Within SCAN0, K2S2O5 [P2_1/m, monoclinic] (-2.25% biaxial strain in the (001) plane, other dimensions held) is found to have a calculated band gap of 5.92 eV.
Within GFN1-xTB (tight binding), ordered Ge0.625Si0.375 [R3m, rhombohedral] (+1.2% uniaxial strain along [11-20]) is found to have a calculated band gap of 0.24 eV.
Within DFT-HSE06, MgHg2S3 [Cmc21] is found to have a ΔE_f of -0.69 eV per atom.
TaInF6 [R-3, rhombohedral] was studied in DFT-PBEsol, where its calculated band gap equals 3.86 eV.
YScF6 [Fm-3m] was studied in PET-MAD-S 1.6+D3(BJ) (machine-learned potential), where its Voigt–Reuss–Hill shear modulus equals 35.04 GPa, its VRH Young's modulus equals 92.71 GPa, its stiffness matrix element C11 equals 228.7 GPa, its stiffness matrix element C12 equals 16.53 GPa, its stiffness matrix element C44 equals 12.92 GPa and its polycrystalline Poisson's ratio ν (Hill average) equals 0.323.
half-Heusler titanium cobalt antimonide (-0.75% biaxial strain in the (001) plane) was studied in DFT-PBEsol, where its minimum optical phonon frequency ω_min at the Γ point (imaginary modes negative) equals 235.3 cm-1, its isotropic average of the lattice thermal conductivity tensor at 300 K equals 25.91 W/(m K), its phonon thermal conductivity κ_ph in the plane normal to c at 300 K equals 26.22 W/(m K), its c-axis phonon thermal conductivity κ_ph at T = 300 K equals 25.28 W/(m K) and its mean phonon thermal conductivity κ_ph at 300 K, excluding phonon-isotope scattering equals 26.54 W/(m K). When unstrained TiCoSb (F-43m) is measured, the thermal conductivity is 19 W/(m K) (polycrystal, 295 K) and the thermal conductivity is 12 W/(m K) (300 K).
Within DFT-PBEsol, BaSnO3 (barium tin oxide) [R-3c, rhombohedral] is found to have a ΔE_f of -2.30 eV per atom.
SnPd5 [C2, monoclinic] (on the lattice of Ag5Sn) was studied in PET-OMAD-S (machine-learned potential) (remark: without LO-TO splitting), where its top zone-centre optical mode equals 136 cm-1.
GaV [Cmcm, orthorhombic] was studied in DFT (LDA), where its calculated band gap equals 0.00 eV. As measured, GaV (phase not stated) has a band gap of 0 eV (a metal, no gap).
Within DFT-PBEsol, In4GaP3Sb2 [R3m] (at 2 GPa) (remark: without LO-TO splitting) is found to have a top zone-centre optical mode of 326 cm-1.
Within DFT (LDA), BP (boron phosphide) [P-6m2, hexagonal] (-3% uniaxial strain along [1-100], other dimensions held) is found to have a calculated band gap of 0.46 eV. Experiment gives unstrained BP (zinc blende, F-43m) a band gap of 2.0 eV.
GaIn2P3 [I-4m2, tetragonal] (at 2 GPa) was studied in DFT-PBEsol, where its calculated band gap equals 0.90 eV.